First-principles data

HSE06 run on Bi14O24W (space group P1) finished: calculated least direct gap = 3.85 eV
HSE06 run on AlIn7P8 (space group F-43m) finished: net magnetic moment = 0.00 μB/atom
r²SCAN run on Pd6S (space group P21/c), (010) surface finished: surface energy = 1.01 J/m2
r²SCAN run on Ca3GeO9Si2(001) surface (space group P-1) finished: ionization energy = 6.11 eV
HSE06 run on K3YSi2O7 (space group P63/mcm) finished: calculated band gap = 5.33 eV
r²SCAN run on Ga5Ni2Sr (space group Immm) finished: density = 6.70 g/cm³, energy above competing phases = 29 meV/atom, cohesive energy = 3.63 eV/atom, states at Fermi level = 0.26 per eV per atom
r2SCAN+rVV10 run on beta-N2SZr2 finished: density = 5.56 g/cm³, energy above competing phases = -187 meV/atom, cohesive energy = 6.97 eV/atom
r2SCAN+U+rVV10 run on brannerite-type cobalt metavanadate finished: density = 4.39 g/cm³, energy above competing phases = -14 meV/atom
r²SCAN run on Ca3Ga2Ge3(100) surface (space group Pnma) finished: work function = 3.33 eV
RPBE run on N2Zr3 (space group R-3c) finished: adsorption energy of H by RPBE = -0.952 eV
r2SCAN+U+rVV10 run on Cu3Fe2MgO8(12-32) surface (space group R-3m) finished: surface energy = 1.62 J/m2
r2SCAN+rVV10 run on GeSnTb(041) surface (space group Cmcm) finished: surface energy = 1.02 J/m2
r²SCAN run on AgK2P(310) surface (space group Cmcm) finished: surface energy = 0.52 J/m2
r²SCAN run on Ga3Sr2Zn5 (space group P-4m2) finished: mean energy of a set of vacancies = 1.06 eV
r²SCAN run on Ca2FeNi16 (space group R3m) finished: bulk modulus = 152 GPa
r²SCAN run on MoO5Zr(110) surface (space group C2/c) finished: surface energy = 0.51 J/m2
r²SCAN run on Al2CuLiS4 (space group I-4) finished: volume = 18.9 Å³/atom
DD-RSH-CAM with spin-orbit coupling run on LaO4Y (space group Cm) finished: calculated excess of the least direct gap over the band gap by DD-RSH-CAM = 0.00 eV
r²SCAN run on GeNdSc (space group I4/mmm) (remark: 4f moments left out) finished: largest atomic moment = 0.25 μB, magnetisation = 0.16 T, size of the spin polarisation at Fermi level = 48 %, lead of parallel spins over the best other order = 15 meV per magnetic atom
r²SCAN run on BPt24Zr8 (space group P4mm), NSP calculation finished: density = 16.92 g/cm³, cohesive energy = 6.68 eV/atom, states at Fermi level = 0.362 per eV per atom
PBEsol run on Ga7La24O48Sb (space group Cm) finished: volume = 15.6 Å³/atom
r2SCAN+rVV10 run on BiB3O6 (bismuth triborate) (space group C2) finished: bulk modulus = 55 GPa; vs measured: bulk modulus 38 GPa (high-pressure powder XRD)
r²SCAN run on FePt5 (space group Cmmm) finished: formation energy = -0.22 eV/atom
r²SCAN run on Fe2Co3Al (space group P-3m1) (remark: 58% if the elements aren't told apart) finished: share of the equilibrium shape on its main form of face = 32 %